DFT results

With SCAN, we obtain for CuGeAl2Se5 (P3m1) a density of states within about 0.2 eV of the Fermi energy of 0.374 states/eV per atom.
With SCAN, we obtain for ZrHfCN (Cm) a density of states within about 0.2 eV of the Fermi energy of 0.225 states/eV per atom.
With GGA-PBE, we obtain for NbW3 (P4/mmm) (+1.5% [100]/[001] shear strain) a density of states within about 0.2 eV of the Fermi energy of 0.380 states/eV per atom and an average electron speed at the Fermi level of 8.030 10⁵ m/s.
Calculations on YMnSi (P4/nmm) with GGA-PBE yield a density of states within about 0.2 eV of the Fermi energy of 0.772 states/eV per atom, a spin polarization near E_F of -41.11 % and a largest on-site spin moment of 1.953 Bohr magnetons.
With GGA-PBE, we obtain for AuGa3 (Pm-3n) (remark: doubtful) a density of states within about 0.2 eV of the Fermi energy of 0.372 states/eV per atom.
Calculations on WPtSe4 (P2/m) (at p = 0.5 GPa) with r²SCAN+rVV10 yield a density of states within about 0.2 eV of the Fermi energy of 0.515 states/eV per atom.
Calculations on SnWS2Se2 (P3m1) with LDA yield a density of states within about 0.2 eV of the Fermi energy of 0.275 states/eV per atom.
Calculations on TaPdGe (P-62m) with r²SCAN yield a density of states within about 0.2 eV of the Fermi energy of 0.790 states/eV per atom.
Calculations on elemental selenium (Se) (C2/m) (at p = 1 GPa) with GGA-PBE (remark: doubtful) yield a density of states within about 0.2 eV of the Fermi energy of 0.183 states/eV per atom.
Calculations on dihafnium nitride (Hf2N) (P4_2/mnm) ((001) biaxial strain, ε = +1%) with GGA-PBE yield a density of states within about 0.2 eV of the Fermi energy of 0.410 states/eV per atom.
With WC, we obtain for WMoGe2Si2 (Amm2) ((001) biaxial strain, ε = +1%) (remark: doubtful) a density of states within about 0.2 eV of the Fermi energy of 0.154 states/eV per atom.
With GGA-PBEsol, we obtain for WOS (Cmmm) (uniaxial [100] strain of +2%, laterally clamped) a density of states within about 0.2 eV of the Fermi energy of 0.338 states/eV per atom, an energy relative to the unstrained structure of 8.257 meV per atom and a uniaxial normal stress (compression negative) of 9.373 GPa.
Calculations on zirconium monoarsenide (ZrAs) (F-43m) with revPBE yield a density of states within about 0.2 eV of the Fermi energy of 0.717 states/eV per atom, an average electron speed at the Fermi level of 4.182 10⁵ m/s and an energy difference ΔE with respect to the P63/mmc phase of 679.6 meV per atom.
Calculations on 1T-titanium(IV) selenide with GGA-PBEsol yield a density of states within about 0.2 eV of the Fermi energy of 0.321 states/eV per atom and an average electron speed at the Fermi level of 4.254 10⁵ m/s.
With LDA, we obtain for ScTaO2Te2 (P3m1) a density of states within about 0.2 eV of the Fermi energy of 0.674 states/eV per atom.
With r²SCAN, we obtain for Hf2TiMoSi4 (Pm) (-2% biaxial strain in the (001) plane) a density of states within about 0.2 eV of the Fermi energy of 0.444 states/eV per atom, an energy relative to the unstrained structure of 11.84 meV per atom and an avg. in-plane stress (+ = tension) of -6.019 GPa.
Calculations on ZrVSiGe (Pmm2) ((001) biaxial strain, ε = -2.4%) with GGA-PBEsol yield a density of states within about 0.2 eV of the Fermi energy of 0.897 states/eV per atom, an energy relative to the unstrained structure of 13.68 meV per atom and an avg. in-plane stress (+ = tension) of -5.788 GPa.
With r²SCAN, we obtain for MoFeGa (I4mm) (remark: doubtful) a density of states within about 0.2 eV of the Fermi energy of 0.696 states/eV per atom and an average electron speed at the Fermi level of 3.138 10⁵ m/s.
With PBE+D3(BJ), we obtain for BaAu2Se2 (I4/mmm) (remark: doubtful) a density of states within about 0.2 eV of the Fermi energy of 0.046 states/eV per atom.
Calculations on MoTiN2 (R-3m) with GGA-PBEsol yield a density of states within about 0.2 eV of the Fermi energy of 0.535 states/eV per atom and an average electron speed at the Fermi level of 5.504 10⁵ m/s.
Calculations on AgAu5Sn2 (Pm) (lattice parameters set to AgCu5Sn2 values) with GGA-PBE yield a density of states within about 0.2 eV of the Fermi energy of 0.252 states/eV per atom.
Calculations on millerite (nickel sulphide) ((0001) biaxial strain, ε = -2%) with RPBE yield a density of states within about 0.2 eV of the Fermi energy of 0.445 states/eV per atom.
With SCAN, we obtain for MoPtTe4 (P-3m1) (remark: doubtful) a density of states within about 0.2 eV of the Fermi energy of 0.449 states/eV per atom.
With GGA-PBEsol, we obtain for La2AlNiO6 (P4/mmm) (+1% equibiaxial strain in (001), other strain components zero) (remark: doubtful) a density of states within about 0.2 eV of the Fermi energy of 0.099 states/eV per atom, a spin polarization near E_F of 0.46 % and a largest on-site spin moment of 0.152 Bohr magnetons.
With LDA, we obtain for SbAl3P3As (Pmm2) a density of states within about 0.2 eV of the Fermi energy of 0.245 states/eV per atom.
In experiments on Pd (Fm-3m), the shear modulus is 44 GPa (ultrasonic pulse-echo overlap) and the Young's modulus is 113 GPa (291 K). With r²SCAN, we obtain for Pd (Fd-3m) a density of states within about 0.2 eV of the Fermi energy of 1.300 states/eV per atom, a VRH shear modulus G of 53.69 GPa, an isotropic Young's modulus in the Voigt–Reuss–Hill (VRH) scheme of 145.2 GPa, an elastic stiffness c11 of 213.7 GPa, an elastic stiffness c12 of 139.2 GPa and an elastic stiffness c44 of 68.61 GPa.
Calculations on NbWMoSi6 (Imm2) (at p = 2 GPa) with GGA-PBEsol yield a density of states within about 0.2 eV of the Fermi energy of 0.250 states/eV per atom.
Calculations on Hf2V2GeSi (P4mm) with GGA-PBEsol yield a density of states within about 0.2 eV of the Fermi energy of 0.430 states/eV per atom.
With r²SCAN+rVV10, we obtain for CoAl3 (P4/mmm) (+2.4% biaxial strain in the (001) plane, other dimensions held) a density of states within about 0.2 eV of the Fermi energy of 0.447 states/eV per atom, an average electron speed at the Fermi level of 5.774 10⁵ m/s, an energy relative to the unstrained structure of 15.11 meV per atom and an avg. in-plane stress (+ = tension) of 6.893 GPa.
With GGA-PBEsol, we obtain for ordered Ta0.5Nb0.5C (P-6m2) (lattice parameters set to TaNbN2 values) a density of states within about 0.2 eV of the Fermi energy of 0.717 states/eV per atom and an average electron speed at the Fermi level of 3.992 10⁵ m/s.
Calculations on ordered TiGa0.5Al0.5 (Cmmm) with r²SCAN yield a density of states within about 0.2 eV of the Fermi energy of 0.737 states/eV per atom and an average electron speed at the Fermi level of 3.668 10⁵ m/s.
With LDA, we obtain for Co2NiCu2Al5 (P4mm) (+1.5% biaxial strain in the (001) plane) a density of states within about 0.2 eV of the Fermi energy of 0.426 states/eV per atom and a largest on-site spin moment of 0.326 Bohr magnetons.